Q: What does r²SCAN+rVV10 give for PuSbOSe2 (space group #129)?
A: The Pu 6d partial density of states at the Fermi level per eV per Pu atom is 0.054, the Pu 5f partial density of states at the Fermi level per eV per Pu atom is 1.86, the Sb 5s partial density of states at the Fermi level per eV per Sb atom is 0.016, the Sb 5p partial density of states at the Fermi level per eV per Sb atom is 0.64, the O 2p partial density of states at the Fermi level per eV per O atom is 0.068 and the Se 4p partial density of states at the Fermi level per eV per Se atom is 0.10.

Task: estimate the r²SCAN result for BaAg5In (space group I-4m2).
Answer: CIELAB lightness L* 84, colour parameter a* 2, CIELAB yellow-blue coordinate b* 6 and metric chroma C*ab 6

Q: What does r²SCAN+rVV10 shifted to the HSE06 gap give for C13H23BN2 (space group #4)?
A: The lowest photon energy with direct absorption coefficient α_dir ≥ 1 μm⁻¹ is 5.27 eV, the computed energy difference ΔE (absorption onset minus band gap) is 0.05 eV, the lowest photon energy with direct absorption coefficient α_dir ≥ 10 μm⁻¹ is 5.33 eV, the direct absorption coefficient at 589 nm is 0.00 per μm and the ideal solar conversion efficiency of a 0.5 micron thick PV cell without phonon-assisted absorption is 0.0 %.

Task: estimate the r²SCAN shifted to the HSE06 gap result for AcReO4F2 (space group P1).
Answer: lowest photon energy with direct absorption coefficient α_dir ≥ 1 μm⁻¹ 5.83 eV, computed energy difference ΔE (absorption onset minus band gap) 0.05 eV, lowest photon energy with direct absorption coefficient α_dir ≥ 10 μm⁻¹ 5.92 eV, direct absorption coefficient at 589 nm 0.00 per μm and ideal solar conversion efficiency of a 0.5 micron thick PV cell without phonon-assisted absorption 0.0 %

Q: What does r²SCAN give for Ba3HfTa4O15 (barium hafnium tantalum oxide) (space group #7)?
A: The ΔHf is -3.36 eV/atom.

Task: estimate the r²SCAN+U result for BiMg30NiO32 (space group Pmmm).
Answer: size of the spin moment per nickel atom with spin-orbit interaction included 0.93 μB and net μ_spin (SOC) 1.00 μB per formula unit

Task: estimate the HSE06 result for Cs2KMn3F12 (cesium potassium manganese fluoride) (space group #15).
Answer: computed E_gap 3.71 eV

Experiment gives HfTiO4 (columbite-type (alpha-PbO2), disordered cations, Pbcn) a bulk modulus of 147 GPa (ceramic, 300 K, high-pressure x-ray diffraction).
Task: estimate the r²SCAN result for hafnium titanate (space group #1).
Answer: B0 188 GPa